Computed values

LDA gives the (0001) surface plane of t-tellurium (9.9 Å film) a surface formation energy of 0.56 J m-2. PBEsol+D3(BJ) predicts that the point defect N_{O} in beta-cristobalite silica (I-42d) (1 in 16) (remark: doubtful: it includes the strain energy of another functional's geometry) has a substitutional energy of 5.29 eV. PBE predicts that Cs4PBr (R-3m) has a lattice parameter a of 6.240 Å and a lattice constant c of 29.00 Å. LDA predicts that the point defect Sb_{S} in InAlS3 (R3c) (1 in 18) has a calculated energy gap between occupied and unoccupied states of 0.000 eV. PBEsol+D3(BJ) gives a 2D sheet of ordered Cd0.5Hg0.5Br2 an ionization potential (IP) of 6.94 eV. r2SCAN+rVV10 gives NiIrSi2 (Pmn2_1) an average DOS within approximately ±0.2 eV of the Fermi level of 0.156 states/eV per atom. optB88-vdW predicts that a 2D sheet of 1T-platinum diselenide (4 layers) (remark: doubtful) has an average DOS within approximately ±0.2 eV of the Fermi level of 0.174 states/eV per atom. Experiment gives TiO2 (P42/mnm) an ionisation energy of 7.57 eV (single crystal, (001) face, UPS work function plus XPS valence-band edge). PBEsol predicts that the (001) surface of TiO2 (Pnma) (4.5 Å film) has an ionization potential (IP) of 6.42 eV. r2SCAN predicts that the (11-20) surface plane of ordered In0.5Al0.5P0.5As0.5 (R3m) (4.1 Å film) has an ionization potential (IP) of 5.78 eV. r2SCAN predicts that the point defect Te_{As} in ordered KBeAs0.5P0.5 (P-6m2) (1 in 4) (remark: doubtful: it includes the strain energy of another functional's geometry) has a substitutional energy of 0.83 eV. PBEsol gives the (1 0 0) surface plane of Si2CGe (Pmn2_1) (4.9 Å film) an average nearest-neighbor distance ⟨d_NN⟩ of 2.000 Å, a slab thickness between the outermost nuclei of 4.491 Å and a minimum nearest-neighbour distance of 1.812 Å. GFN1-xTB (tight binding) predicts that Al6GaBAs8 (P3m1) has a bulk elastic modulus of 73 GPa. LDA gives the (1 0 0) surface plane of ordered Cd0.5Hg0.5S (Pca2_1) (3.6 Å film) (remark: doubtful: it includes the strain energy of another functional's geometry) a surface formation energy of 0.41 J m-2. LDA gives Sb substituting for S (site 1 of 3) in Pb3Sn2S5 (C2/m) (1 in 15) (remark: doubtful: it includes the strain energy of another functional's geometry) a substitutional energy of 1.48 eV. r2SCAN gives NiAgAl3 (P3m1) a V/N of 15.4 Å³/atom. PBE+D3 gives Bi4Sb4S6Te3Se3 (Pm) (remark: doubtful: it includes the strain energy of another functional's geometry) a heat of formation of -0.26 eV atom⁻¹.